Crystal  Space group  Method  Remark  Result  measured
Cr5B3  I4/mcm  r²SCAN+D4  -  formation energy -0.32 eV per atom  formation enthalpy = -248.9 kJ/mol (tetragonal, 298 K)
Ba₃InS₄Cl  #140  r2SCAN  -  calculated least direct gap 3.38 eV  -
ottemannite tin sesquisulfide  #62  rev-vdW-DF2  -  lattice constant a 8.886 Å; lattice constant b 3.801 Å; lattice constant c 14.008 Å  a = 8.878, b = 3.751, c = 14.02 Å (diffraction, on the paper's own axes)
Nb₃Se₅Cl₇  #11  BLYP  it relaxed far from the starting structure  calculated band gap 1.23 eV  band gap = 1.49 eV (monoclinic, 300 K)